r2SCAN predicts that O₄TiW (C2/m) has a modulus of rigidity (G) of 109 GPa and a Young's modulus of 284 GPa. r2SCAN gives scheelite-type O₄ScV (I4₁/a) a modulus of rigidity (G) of 52 GPa and a Young's modulus of 143 GPa. r2SCAN gives AlFe₃O₆ (R3) a modulus of rigidity (G) of 100 GPa and a Young's modulus of 261 GPa. PBEsol gives Ta4Re3C4 (I4/mmm) a modulus of rigidity (G) of 205.8 GPa and a Young's modulus of 516 GPa. r²SCAN+U predicts that Cr₂Cu₅O₈Ti (C2/m) has a modulus of rigidity (G) of 43 GPa and a Young's modulus of 118 GPa. r2SCAN gives C₃NbTa₂ (Immm) a modulus of rigidity (G) of 227 GPa and a Young's modulus of 555 GPa. r2SCAN gives Cu₂FeS₃ (Imm2) a modulus of rigidity (G) of 21 GPa and a Young's modulus of 59 GPa. r2SCAN gives AgAsMoS (P6₃mc) a modulus of rigidity (G) of 36 GPa and a Young's modulus of 97 GPa. r2SCAN gives Al₅Be₂₀Co₃Mn₂ (I-4m2) a modulus of rigidity (G) of 154.4 GPa and a Young's modulus of 341 GPa. r2SCAN gives layered hexagonal AlN (P63/mmc) a modulus of rigidity (G) of 135 GPa and a Young's modulus of 337 GPa. As measured, AlN (P63mc) has a shear modulus of 130 GPa (polycrystal, ultrasonic) and a Young's modulus of 300 GPa (ceramic, 95% purity, zero open porosity). r²SCAN+U predicts that CdCuO₂ (C2/m) has a modulus of rigidity (G) of 45 GPa and a Young's modulus of 120 GPa. r²SCAN+U predicts that CoLiMn₂O₈Zn₂ (Cmc2₁) has a modulus of rigidity (G) of 70 GPa and a Young's modulus of 186 GPa. r²SCAN+U predicts that Cu₂MoO₅ (P2₁/c) has a modulus of rigidity (G) of 33 GPa and a Young's modulus of 81 GPa. r2SCAN predicts that Fe₁₄Ta₉W₃ (R3m) has a modulus of rigidity (G) of 110 GPa and a Young's modulus of 279 GPa. r²SCAN+U+rVV10 gives Fe₃O₁₂Si₄ (P-1) a modulus of rigidity (G) of 35.7 GPa and a Young's modulus of 92.3 GPa. r2SCAN predicts that Mn₃Pd (P-4m2) has a modulus of rigidity (G) of 48 GPa and a Young's modulus of 124 GPa.